DFT results

We ran LDA on NiTiSi [P4/nmm] and found that its volume per atom is 12.7 Å3/atom. In the lab, NiTiSi (Pnma) shows a volume of 13.19 Å³/atom (diffraction).

We ran PBEsol on Cu2O [Pn-3m] (at 2 GPa) and found that its volume per atom is 12.4 Å3/atom. Experiment gives Cu2O (Pn-3m) at ambient pressure a volume of 12.97 Å³/atom (diffraction).

We ran PET-OMat-S (machine-learned potential) on GaIn2Zr [I4/mmm] and found that its volume per atom is 20.9 Å3/atom.

When alpha-vanadium pentoxide (-1.5% biaxial strain parallel to (100)) is calculated with PBEsol, the volume per atom is 12.4 Å3/atom. Experimentally, unstrained V2O5 (Pmmn) has a volume of 12.80 Å³/atom (292 K, diffraction).

When GaYLaGe [Amm2] is calculated with SCAN, the volume per atom is 25.2 Å3/atom.

When Ti3NbAl4 [Pm] is calculated with r2SCAN, the volume per atom is 16.2 Å3/atom.

We ran HSE03 on CrTi4 [I4/m] and found that its volume per atom is 16.1 Å3/atom.

We ran PET-OMat-S (machine-learned potential) on PdCaF6 [Fm-3m] (+2% biaxial strain parallel to (111)) and found that its volume per atom is 18.5 Å3/atom. Measurements on unstrained PdCaF6 (R-3) find a volume of 14.18 Å³/atom (diffraction).